Computed values

Formula, Symmetry, experimental value, Functional, Remark, Result
Cu2ZnMn(AsO4)2, P1, -, r2SCAN+U, -, G-modulus 12 GPa; E 34 GPa
Mn3CrSe6, #148, -, r2SCAN meta-GGA, -, max. atomic moment 4.07 μB; volume magnetization μ0M 0.83 T; absolute spin polarisation at the Fermi level 100 %; energy change from FM to the most stable non-FM ordering 55 meV per magnetic atom
TiV2O6, #13, -, r2SCAN+U, -, atomic volume 11.6 Å³ per atom
NaSr3Nb6W3Te3O36, #164, -, r2SCAN meta-GGA, -, ΔHf -2.33 eV/atom
BiCoGeO5, #14, -, r2SCAN+U+rVV10, -, calculated energy band gap 2.66 eV
ZnCr2TiN2, P63/mmc, -, r2SCAN meta-GGA, -, ΔHf -0.90 eV/atom
BeCN2, #7, -, r2SCAN meta-GGA, -, ΔHf -0.59 eV/atom
In2WO3, Pmmm, -, r2SCAN meta-GGA, -, density 7.64 g/cm3; ΔE vs. competing phases 136 meV atom⁻¹; atomisation energy per atom 4.98 eV/atom; density of states at the Fermi energy 0.26 per eV per atom
Ti15CrC13, #160, -, DFT (PBEsol), -, magnetic moment 0.02 μB/atom
MgAl2Se4, #82, -, HSE06 hybrid DFT, -, calculated energy band gap 3.78 eV
LaAl4, #139, -, r2SCAN meta-GGA, -, B0 73 GPa
Ba2Ti2Te5, #2, -, r2SCAN meta-GGA, -, ΔHf -1.30 eV/atom
Pb2OsO4, P42/mbc, -, HSE06 hybrid DFT, -, calculated energy band gap 1.27 eV
NiB2O4, #15, -, r2SCAN+U, -, max. atomic moment 1.71 μB; volume magnetization μ0M 0.00 T; energy change from FM to the most stable non-FM ordering -3 meV per magnetic atom
Ba2Mn2O5(120), #40, -, r2SCAN meta-GGA, -, ionization potential 3.35 eV
TiNbNi2, #6, -, r2SCAN meta-GGA, -, atomic volume 13.6 Å³ per atom
TaN2, #12, -, r2SCAN meta-GGA, -, density 10.00 g/cm3; ΔE vs. competing phases 89 meV atom⁻¹; atomisation energy per atom 6.89 eV/atom
NaAlO2, Pna21, "formation enthalpy -1130 kJ/mol (298 K, thermochemical tables)", r2SCAN+rVV10, -, ΔHf -2.84 eV/atom
CoNi7, #187, -, r2SCAN meta-GGA, -, density 9.24 g/cm3; ΔE vs. competing phases 46 meV atom⁻¹; atomisation energy per atom 4.62 eV/atom; density of states at the Fermi energy 1.56 per eV per atom
Ni3Te4, #12, -, r2SCAN+rVV10, -, ΔHf -0.21 eV/atom
RbSrBi6, #225, -, r2SCAN+rVV10, -, G-modulus 14.6 GPa; E 39.4 GPa
La2Fe2GaGe3, P1, -, r2SCAN meta-GGA, -, magnetic moment 0.00 μB/atom
Mg3VO4, #221, -, r2SCAN+U, -, G-modulus 128 GPa; E 307 GPa
Ti3CrC4, #139, -, r2SCAN meta-GGA, -, B0 254 GPa
GeMoSe5, #4, -, r2SCAN+rVV10, -, density 5.13 g/cm3; ΔE vs. competing phases 46 meV atom⁻¹; atomisation energy per atom 3.77 eV/atom
MgGa2SiP4, #121, -, r2SCAN meta-GGA, -, electronic contribution to the dielectric constant from r2SCAN 8.71
MgTi4Mn2(11-20), #166, -, r2SCAN meta-GGA, -, surface energy 1.74 J m⁻²
Mo9Si, #85, -, r2SCAN meta-GGA, -, magnetic moment 0.00 μB/atom
Bi2GaSnTe6, #8, -, r2SCAN+rVV10, -, calculated energy band gap 0.00 eV
BaMg3O4, #194, -, r2SCAN meta-GGA, -, atomic volume 11.7 Å³ per atom
CuNiHfO4, #129, -, r2SCAN+U, the magnetic order is undecided, magnetic moment 0.14 μB/atom
LaTaON2, #46, -, r2SCAN+rVV10, -, density 9.18 g/cm3; atomisation energy per atom 7.32 eV/atom